How well do first-principles methods describe LaCoIn5 (P4/mmm)?

Lattice constant a: lab: 4.639 Å; 4.64 Å (single crystal, single-crystal X-ray diffraction) | calculated: r²SCAN 4.635 Å; GGA-PBEsol 4.589 Å
Lattice constant c: lab: 7.615 Å; 7.615 Å (single crystal, single-crystal X-ray diffraction) | calculated: GGA-PBEsol 7.556 Å; r²SCAN 7.633 Å